Simulation summary

Crystal	Symmetry	Theory	Volume [Å³ per atom]	experiment
CoH5Mg2	P4/nmm	r2SCAN meta-GGA	8.0	-
S4Te2Zr3	P3m1	r2SCAN+rVV10	25.5	-
Li2CaP2	I4/mmm	LAK	17.3	-
CoSn2Tb	P2_1/m	r2SCAN meta-GGA	22.1	-
Li4MgN2	Immm	r2SCAN meta-GGA	13.8	-
Ca3O7Ti2	Cmc2_1	HSE06 hybrid DFT	11.8	-
CrMnZr	Pm	r2SCAN meta-GGA	16.6	-
CrLuO3	Pnma	r2SCAN meta-GGA	10.7	-
NaCa2IO6	P21/c	r2SCAN+rVV10	12.5	-
Al3Fe4Si	P4/mmm	r2SCAN meta-GGA	11.9	-
KLaNaNbO5	P4/nmm	r2SCAN meta-GGA	15.4	volume = 15.55 Å³/atom (diffraction)
Ga2O4Sr	C2	r2SCAN meta-GGA	14.6	Ga2O4Sr (P21/c): volume = 14.42 Å³/atom (diffraction)
In2O7V2	Cm	HSE06 hybrid DFT	13.3	-
AgIn3P2Te2	P-4m2	r2SCAN+rVV10	29.2	-
Cu2SSe2Zn	Cmc2_1	r2SCAN meta-GGA	20.0	-
AsNi5Sn	P4/mmm	r2SCAN meta-GGA	12.8	-
TaAu4	I4/m	r2SCAN meta-GGA	17.3	-
OsSSb	P2_1/c	r2SCAN+rVV10	18.5	-
beta-MnS	F-43m	r2SCAN meta-GGA	21.3	volume = 21.95 Å³/atom (diffraction)
NiRh5Zn6	Immm	r2SCAN meta-GGA	13.1	-
Ra2Cu2VF12	P-1	r2SCAN+U	14.1	-
Ga2Mg2Te5	P-3m1	r2SCAN+rVV10	29.7	-
Sc2O3	R-3c	r2SCAN meta-GGA	11.7	Sc2O3 (Ia-3): volume = 11.96 Å³/atom (diffraction)
FePd5N	Cmmm	r2SCAN meta-GGA	13.6	-